DFT results

Formula, Space group, System, Functional, Mean atomic volume [Å³ per atom], measured
Ni5Te8, P-3m1, -0.8% biaxial strain in the (11-20) plane, DFT (PBE), 22, -
LaBiAl2O6, I-42m, -, CHGNet 0.3.0 (machine-learned potential), 11, -
SnSi4Ge5, I-4m2, +1% uniaxial strain along [110], DFT-LDA, 22, -
K2WCl6, Fm-3m, -, MACE-MPA-0 (machine-learned potential), 29, -
purple plague (AuAl2), Fm-3m, -, DFT (PBEsol), 18, volume = 18.00 Å³/atom (diffraction)
CaSc2TiO6, Imm2, -, DFT (PBEsol), 12, -
RuCoAgAl, F-43m, -, DFT (PBE), 14, -
Mo7W, Im-3m, -, MACE-MPA-0 (machine-learned potential), 16, -